When a polar o-phase (Pca21) HfO₂ (011) film with 8 layers of metal ions and vacuum on both sides (polarized along c, with NH₂⁻ and H⁺ bound to the positive and negative surfaces respectively, each at a coverage of 1 per 37 Å²) is calculated with PBEsol on r2SCAN+rVV10 geometries (remark: not checked against measurements; rough, as the bare film leaves this phase), the ΔE_rxn per pair of charges added to the faces (clean-slab reference, NH₃ consumed, exothermic if negative) is -0.373 eV. We ran ωB97M-V//ωB97X-D3(BJ) on gaseous WO2(OMe)2 (name: dimethoxodioxotungsten) and found that its O 2p character of the orbital vacated on vertical ionization is 98 % and its RMS radius of the orbital vacated by vertical ionization is 1.6 Å. We ran transition-state theory with Eckart tunneling on PBE0-D3(BJ)//ωB97X-D3(BJ) on vapor-phase HCl addition to MoOCl₄ producing Mo(OH)Cl₅ (remark: not checked against measurements; may be far slower at low pressure) and found that its base-10 logarithm of the limiting high-pressure rate constant k∞ in cm³ molecule⁻¹ s⁻¹ at 100 °C is -26.8, its base-10 logarithm of the limiting high-pressure rate constant k∞ in cm³ molecule⁻¹ s⁻¹ at 200 °C is -24.0, its base-10 logarithm of the limiting high-pressure rate constant k∞ in cm³ molecule⁻¹ s⁻¹ at 300 °C is -22.1 and its base-10 logarithm of the limiting high-pressure rate constant k∞ in cm³ molecule⁻¹ s⁻¹ at 400 °C is -20.7. When an In atom (bonded to 5 O; to 6 O without the defect; 3.91 Å from the defect) at interstitial H (charge -1; as a hydroxyl; nearest metals Zn at 2.4 Å, Zn at 2.5 Å, In at 2.5 Å, Zn at 2.5 Å and In at 2.9 Å) in a-InGaZnO (In:Ga:Zn = 5:1:6) is calculated with LAK on r2SCAN geometries (remark: such values missed their lab check, which had only other elements; a learned potential made the glass; metals trap two of the electrons, and in HSE06 such forms are almost never as stable as charge +1; includes a lasting rearrangement of the glass), the quadrupole coupling constant C_Q of ¹¹⁵In is 88 MHz. We ran B3LYP-D4/C-PCM on Ge–O scission by OH⁻(aq) in the Ge(OH)₃-OSi(OH)₃ cluster representing the oxide of SiGe (explicit solvation by 3 further H2O, 1 mol dm⁻³ etchant, by an associative mechanism) (remark: this method missed its lab check) and found that its ΔG at 25 °C from the lower to the upper of the two points defining the ωB97M-V barrier is 25.9 kJ/mol. We ran ωB97M-V//ωB97X-D3(BJ) on the gas-phase dissociation GeH2Et2 → GeHEt2 + H (remark: not checked against measurements) and found that its bond dissociation energy at 0 K is 3.58 eV. When Zr5Sn3C (P63/mcm) is measured, a = 8.427, c = 5.8 Å (diffraction). We ran DFT (r2SCAN) on Zr₅Sn₃C in P6₃/mcm and found that its unit-cell parameter a is 8.482 Å and its c-axis lattice parameter is 5.850 Å. When an I atom (bonded to 3 Ir of the surface; one of 2 alike) of reacted SiH2I2 (split into SiH (on Ir), H (on Ir) and 2 × I (on Ir)) on bare Ir(111) (coverage 0.98 per nm²) is calculated with r2SCAN ΔSCF on r2SCAN+rVV10 geometries (remark: not checked against measurements; other products may be lower), the I 3d5/2 binding energy shift relative to I bonded to Si in gas-phase SiH₂I₂ (work function of the adsorbate-free surface added) is -1.21 eV, the initial-state I 3d5/2 chemical shift referenced to Si-bonded I in the free SiH₂I₂ molecule, after adding the surface's pre-adsorption work function is 2.06 eV and the final-state effect on the I 3d5/2 core-electron binding energy shift from I bonded to Si in gaseous SiH₂I₂, with energy scales aligned by adding the adsorbate-free surface's work function is -3.27 eV.